Compound, Space group, System, lab value, Functional, Theoretical minimum vertical band gap [eV]
tetragonal AlGa2InSb4, #111, +1% biaxial strain in the (001) plane, -, v2-sregTM, 0.283
ScY3Ga2N6, P3m1, -, -, r²SCAN, 1.470
tetragonal tin(IV) sulfide, #137, -, "SnS2 (CdI2 type (C6), P-3m1): smallest direct gap 2.88 eV (direct transition, optical absorption)", HSE06+D3(BJ), 2.147
orthorhombic LiKO, #64, +2.25% shear strain between [100] and [010], -, DD-RSH-CAM, 6.237
TaNO, C2/m, +2.4% biaxial strain in the (100) plane, "unstrained TaNO (C2/m): smallest direct gap 2.59 eV (powder, optical)", mTASK, 3.151
rhombohedral aluminium carbide, #166, -, -, HSE, 2.906
stannite-type CuMn2InSe4, I-42m, -0.75% biaxial strain in the (001) plane, -, AM05, 0.864
BaAg2SnS2Se2, C2, +2% biaxial strain in the (001) plane, -, DD-PBE0, 1.918
Ag2CdSiSe3Te, Cm, -1.5% biaxial strain in the (100) plane, -, GGA-PBEsol, 0.250
rhombohedral thallium(I) hexafluoroarsenate, #148, -3% biaxial strain in the (11-20) plane, -, revTPSS, 4.960
trigonal ScCuSe2, #156, -, -, OFR2, 1.442
monoclinic CaClI, #12, -3% uniaxial strain along [001], -, GW (G0W0@HSE06), 6.883